* emplectite CuBiS₂: HISS calculated smallest direct gap 1.775 eV; vs lab value: band gap 1.65 eV
* Ga2AlSb2As (space group Imm2): LDA calculated smallest direct gap 0.375 eV
* ordered MgGa₁.₅Al₀.₅O₄ (space group R3m), -0.75% isotropic strain within the (0001) plane: LDA calculated smallest direct gap 3.153 eV
* MgCa₃O₄ (magnesium calcium oxide) (space group P4̄3m): HSE calculated smallest direct gap 4.420 eV
* ordered Mg₀.₂Cd₀.₈Te (space group I4̄m2), -3% biaxial strain parallel to (001), zero out-of-plane strain: HSE calculated smallest direct gap 1.975 eV, energy relative to the unstrained cell 17.77 meV/atom, mean in-plane stress, positive in tension -2.891 GPa
* MgTl₂SiSe₄ (space group I4̄2m): HSE calculated smallest direct gap 1.278 eV
* GaScO₃ (gallium scandium oxide) (space group R3c): DD-r²SCANH calculated smallest direct gap 6.802 eV
* M'-type LuTaO₄, in the unit cell of InTaO₄: LDA calculated smallest direct gap 4.236 eV
* chalcopyrite CdGeP₂ (space group I4̄2d): LDA calculated smallest direct gap 0.821 eV; vs lab value: band gap 1.7 eV (single crystal, absorption edge and electroreflectance)
* CaCdSi2N4 (space group I-4), on the lattice of CaZnSi2N4: HLE17 calculated smallest direct gap 3.742 eV
* Sr₂HgO₂Cl₂ (space group C2/m): B3PW91 calculated smallest direct gap 5.658 eV
* SnSi₅ (tin silicide) (space group Imm2): HSE calculated smallest direct gap 1.093 eV, hole mass (harmonic mean over directions) 0.202 m_e
* ordered AlAs₀.₅Sb₀.₅ (space group P4̄m2), -0.5% axial strain in the [110] direction: DD-PBE0 calculated smallest direct gap 1.128 eV
* Ca₃AsBrCl₂ (space group P4/mmm), in the unit cell of Ca₃SbBrCl₂: HSE calculated smallest direct gap 2.820 eV
* MgS (magnesium sulfide) (space group P4₂/mnm), +2% isotropic strain within the (110) plane: DSH calculated smallest direct gap 5.284 eV
* RbYIn2Br6 (space group R3), on the lattice of RbYIn2Cl6: HSE calculated smallest direct gap 3.409 eV
* Ba₄BiAsO₈ (space group Cmmm), +0.75% axial strain in the [100] direction: r²SCAN+D3(BJ)+SOC calculated smallest direct gap 2.131 eV
* chalcopyrite Ga₀.₅Al₀.₅As: mTASK calculated smallest direct gap 2.689 eV
* Ga₃P₂As (space group P3m1): GW (G₀W₀@PBE) calculated smallest direct gap 1.800 eV
* ordered In₀.₅Ga₀.₂₅Al₀.₂₅P (space group P3m1): HSE calculated smallest direct gap 1.548 eV
* ordered Ba₀.₂₅Sr₀.₅Ca₀.₂₅Te (space group P2/m): DD-r²SCANH calculated smallest direct gap 2.941 eV
* HfTeH₂ (space group I4mm): HSE calculated smallest direct gap 2.668 eV
* double perovskite Ba₂ScNbO₆ (space group Fm3̄m), under 8 GPa: SCAN+rVV10 calculated smallest direct gap 3.327 eV
* beta-cristobalite SiO₂ (space group I4̄2d): evGW@r²SCAN calculated smallest direct gap 10.14 eV; vs lab value: SiO2 (P42/mnm): optical gap 8.75 eV (single crystal, 290 K, optical absorption threshold)
* MgTl2SiTe4 (space group I-42m): HSE calculated smallest direct gap 1.156 eV
* InHgF₃ (indium mercury fluoride) (space group Pm3̄m): TASK calculated smallest direct gap 4.498 eV
* CuIn2PSe2 (space group I-4m2), at 2 GPa: evGW0@r²SCAN calculated smallest direct gap 0.276 eV
* ordered Hf₀.₂₅Zr₀.₅Ti₀.₂₅O₂ (space group P4̄2m), -0.5% isotropic strain within the (100) plane: optB88-vdW calculated smallest direct gap 3.422 eV
* Sn3O4 (space group P21/c): HSE12s calculated smallest direct gap 2.688 eV
* Rb₂AuCuSe₂ (rubidium gold copper selenide) (space group C2/m), +1% axial strain in the [100] direction: DD-r²SCANH calculated smallest direct gap 3.165 eV
* wurtzite ZnTe (space group P63mc), +2% biaxial strain in the (11-20) plane: DD-RSH-CAM calculated smallest direct gap 2.205 eV; vs lab value: ZnTe (P63mc): band gap 2.3 eV (nanostructure, micro-photoluminescence of single nanowires at room temperature)
* BaMgO₂ (barium magnesium oxide) (space group P4/nmm): r²SCAN+rVV10 calculated smallest direct gap 3.307 eV